{"formula": "Y4CoAg(100) surface", "sg": "C2/c", "case": "film 8.1 angstroms in thickness", "xc": "MACE-MPA-0 (machine-learned potential)", "remark": "doubtful: the cells may differ in a second way, such as a distortion that only some of them made, so their differences needn't come from the stated change", "γ_surf [J/m^2]": 0.78}
{"formula": "Ti4Mo", "sg": "P-1", "case": "neutral Ti antisite on the Mo site (TiMo), 30 atoms per supercell", "xc": "r2SCAN", "average outward movement of the atoms coordinating the defect site [Å]": 0.020, "displacement d_max of the most displaced host atom [Å]": 0.232}
{"formula": "Fe4Pt4Ni", "sg": "I4/mmm", "case": "(100) surface, 12.1 Å film", "xc": "r2SCAN", "γ_surf [J/m^2]": 2.29}
{"formula": "CaIrSn3(100) surface", "sg": "I4mm", "case": "film 9.5 angstroms in thickness", "xc": "r2SCAN", "average nearest-neighbor distance [Å]": 2.737, "film thickness (nucleus to nucleus) [Å]": 7.872, "shortest interatomic distance [Å]": 2.537}
{"formula": "TiPtAu(110) surface", "sg": "I4mm", "case": "film 7.1 angstroms in thickness", "xc": "PBEsol", "work function φ [eV]": 4.80}
{"formula": "Co2Pt", "sg": "I4/mmm", "xc": "LDA", "DOS within ~0.2 eV of EF [states/eV per atom]": 0.979, "average Fermi velocity [10⁵ m/s]": 3.594, "spin polarization near EF [%]": -46.49, "largest local spin magnetic moment μ_spin [μB]": 1.659}
{"formula": "La2Fe3(10-10) surface", "sg": "P-3m1", "case": "film 10.5 angstroms in thickness", "xc": "r2SCAN", "remark": "doubtful: it includes the strain energy of another functional's geometry", "γ_surf [J/m^2]": 1.35}
{"formula": "RbBe4As3", "sg": "C2/m", "xc": "HSE06", "calculated Eg [eV]": 0.98}
{"formula": "U2N3(0001) surface", "sg": "P-3m1", "case": "film 11.3 angstroms in thickness", "xc": "LDA", "remark": "doubtful: it includes the strain energy of another functional's geometry", "γ_surf [J/m^2]": 1.56}
{"formula": "Au3Cu13", "sg": "Amm2", "case": "Pd dopant on an Au site (PdAu) (next to 2 Au and 10 Cu), on 1 of 6 sublattice sites", "xc": "r2SCAN", "DOS within ~0.4 eV of EF [states/eV per atom]": 0.286}
{"formula": "CsRb2Ag3As2", "sg": "R-3m", "xc": "PBEsol", "bulk modulus B [GPa]": 24}
{"formula": "marcasite-type CoSe2", "case": "Al dopant on a Co site (AlCo), on 1 of 8 sublattice sites", "xc": "PBEsol", "ΔE_sub [eV]": -0.08}
{"formula": "ScTaCr4", "sg": "F-43m", "case": "Hf dopant on a Sc site (HfSc), on 1 of 4 sublattice sites", "xc": "r2SCAN", "DOS within ~0.4 eV of EF [states/eV per atom]": 0.564}
{"formula": "AgAuCu12Ga2", "sg": "Imm2", "xc": "BEEF-vdW", "remark": "doubtful: it includes the strain energy of another functional's geometry", "mixing energy relative to AuCu6Ga and AgCu6Ga in the P-6m2 structure [meV atom⁻¹]": -0.029}
{"formula": "SbTeBr", "sg": "P3m1", "case": "sheet, 5 layers", "xc": "LDA", "remark": "doubtful", "work function φ [eV]": 6.21}
{"formula": "Ti2IrGe2", "sg": "P4/mnc", "case": "(100) surface, 9.6 Å film", "xc": "SOGGA", "remark": "doubtful: it includes the strain energy of another functional's geometry", "γ_surf [J/m^2]": 1.87}
{"formula": "wurtzite CdTe", "sg": "P6_3mc", "lab value": "CdTe (F-43m): volume = 34.01 Å³/atom (diffraction)", "xc": "HSE06", "volume per atom [Å3/atom]": 35.4}
{"formula": "Rb6Li2Ag4BiSb3", "sg": "Cm", "xc": "MACE-MPA-0 (machine-learned potential)", "remark": "doubtful: it relaxed to a cell whose proportions differ from the given one's by over 8%", "formation energy [eV/atom]": -0.32}
{"formula": "LaTaO4(101) surface", "sg": "I4_1/a", "case": "film 4.9 angstroms in thickness", "xc": "PBEsol", "ionisation energy [eV]": 6.91}
{"formula": "VW2", "sg": "I4/mmm", "xc": "LDA", "DOS within ~0.2 eV of EF [states/eV per atom]": 0.426, "average Fermi velocity [10⁵ m/s]": 7.342}
{"formula": "In2AlN2As", "sg": "Imm2", "case": "neutral Al vacancy, 30-atom cell", "xc": "r2SCAN", "DOS within ~0.4 eV of EF [states/eV per atom]": 0.100}
{"formula": "ordered In0.8Ga0.2As0.4Sb0.6(100) surface", "sg": "I-4m2", "case": "film 6.7 angstroms in thickness", "xc": "PBEsol", "remark": "doubtful", "work function φ [eV]": 4.52}
{"formula": "AuCuF6(010) surface", "sg": "P2_1/c", "case": "film 13.8 angstroms in thickness", "xc": "HSE06", "work function φ [eV]": 8.95}
{"formula": "Ni7Ge", "sg": "P-6m2", "case": "Co dopant on a Ni site (CoNi) (site 1 of 3), x_Co = 4.76%", "xc": "r2SCAN", "length of lattice vector a [Å]": 4.955, "unit-cell parameter c [Å]": 4.071, "mean dopant–neighbour distance over the 12 closest atoms [Å]": 2.476, "volumetric strain based on volume per atom [%]": 0.087}
{"formula": "MgTi3O6", "sg": "R-3", "xc": "PBEsol", "bulk modulus B [GPa]": 155}
{"formula": "BaPt2Zn4", "case": "(100)-cut slab, ~8 Å thick, indexed on the ordered crystal's axes, outermost Zn replaced by Cd", "xc": "HSEsol", "calculated Eg [eV]": 0.00}
{"formula": "ordered Cd0.8Hg0.2S0.2Te0.8(11-20) surface", "sg": "R3m", "case": "film 4.5 angstroms in thickness", "xc": "r2SCAN", "ionisation energy [eV]": 5.61}
{"formula": "SrZnIn2Sn", "sg": "I4mm", "xc": "r2SCAN", "volume per atom [Å3/atom]": 26.6}
{"formula": "Hg2TeO4", "sg": "P2/c", "xc": "PBEsol", "remark": "doubtful", "harmonic average of the effective mass of holes over crystal directions [mₑ]": 0.688}
{"formula": "SrIr5Zn7", "sg": "C2", "xc": "rev-vdW-DF2", "DOS within ~0.4 eV of EF [states/eV per atom]": 0.578}
{"formula": "CaCuIn", "sg": "P31m", "case": "neutral Cu antisite on the In site (CuIn), 27 atoms per supercell", "xc": "r2SCAN+SOC", "DOS within ~0.4 eV of EF [states/eV per atom]": 0.522}
{"formula": "ZrVSe4", "sg": "P2/m", "case": "2D form, 1 layer thick", "xc": "LDA", "DOS within ~0.2 eV of EF [states/eV per atom]": 0.620, "spin polarization near EF [%]": 75.80, "largest local spin magnetic moment μ_spin [μB]": 1.085}